{"compound": "WMoSTe3", "space_group": "P3m1, trigonal", "method": "DFT (PBE)", "remark": "doubtful: the gap is so narrow that the bands may be inverted", "mean electron effective mass [electron masses]": 0.83}
{"compound": "Mg2TaSb3O12", "space_group": "Cmm2, orthorhombic", "method": "DFT (r2SCAN)", "volume [Å³ per atom]": 11}
{"compound": "W3MoO12 (tungsten molybdenum oxide)", "space_group": "Pmm2, orthorhombic", "system": "+1.6% biaxial strain in the (001) plane", "method": "hybrid DFT (HSE06)", "computed smallest direct gap [eV]": 1.399}
{"compound": "In3GaTeSe3", "space_group": "Pm, monoclinic", "system": "-2.25% biaxial strain in the (001) plane", "method": "PET-MAD-S 1.6+D3(BJ) (machine-learned potential)", "energy relative to the unstrained cell [meV/atom]": 8.009, "mean in-plane stress, positive in tension [GPa]": -2.021}
{"compound": "VCoSi (vanadium cobalt silicide)", "space_group": "F-43m, cubic", "method": "MACE-MPA-0 (machine-learned potential)", "bulk modulus [GPa]": 193}
{"compound": "TiSi (titanium monosilicide)", "space_group": "Fm-3m, cubic", "method": "PET-OMat-S (machine-learned potential)", "formation energy [eV per atom]": -0.4, "measured": "TiSi (Pnma): formation enthalpy -164.6 kJ/mol (298 K)"}
{"compound": "Al4PAs3", "space_group": "Pmm2, orthorhombic", "method": "DFT (r2SCAN)", "lowest optical phonon at the zone centre (negative if imaginary) [cm⁻¹]": 91.56}
{"compound": "Mn6AlSi (manganese aluminum silicide)", "space_group": "Pm-3, cubic", "method": "DFT (r2SCAN)", "remark": "doubtful: it includes the strain energy of another functional's geometry", "formation energy [eV per atom]": 0.1}
{"compound": "Sc-V-Zn compound ScVZn2", "space_group": "P4/mmm, tetragonal", "system": "+3.6% shear strain between [100] and [001]", "method": "DFT (LDA)", "density of states within about 0.2 eV of the Fermi level [states/eV per atom]": 1.071, "mean Fermi velocity [10⁵ m/s]": 1.851, "spin polarisation near the Fermi level [%]": 6.72, "largest spin moment on one atom [μB]": 0.840}
{"compound": "Rb2Te (rubidium telluride)", "space_group": "P6_3/mmc, hexagonal", "method": "DFT (LDA)", "density [g/cm³]": 4.325, "mean distance to the nearest neighbour [Å]": 3.538, "lattice constant a [Å]": 5.909, "lattice constant c [Å]": 7.580, "mean distance from the Rb site to its first shell of neighbours [Å]": 3.826, "measured": "Rb2Te (phase not stated): density 3.62 g/cm³ (pycnometric)"}
{"compound": "AgInSe2", "space_group": "R3m", "method": "DFT (r2SCAN)", "volume [Å³ per atom]": 28, "measured": "AgInSe2 (I-42d): volume 27.27 Å³/atom (diffraction)"}
{"compound": "Zn3Sb2S2Cl8", "space_group": "C2/m, monoclinic", "method": "GLLB-SC", "mean electron effective mass [electron masses]": 0.86}
{"compound": "RbH8GaN4", "space_group": "P4/n", "method": "SevenNet-l3i5+D3(BJ) (machine-learned potential)", "remark": "without LO-TO splitting", "highest zone-center phonon frequency [cm⁻¹]": 3478}
{"compound": "Tl4AgScH8", "space_group": "Cmmm", "method": "PET-MAD-S 1.6 (machine-learned potential)", "volume [Å³ per atom]": 17}
{"compound": "CoPtGeSi", "space_group": "Pm", "method": "DFT (r2SCAN)", "density of states within about 0.2 eV of the Fermi level [states/eV per atom]": 0.180}
{"compound": "CdZnTe2", "space_group": "P3m1", "system": "+1.5% biaxial strain in the (0001) plane", "method": "DFT (PBE)", "remark": "without LO-TO splitting", "highest zone-center phonon frequency [cm⁻¹]": 163}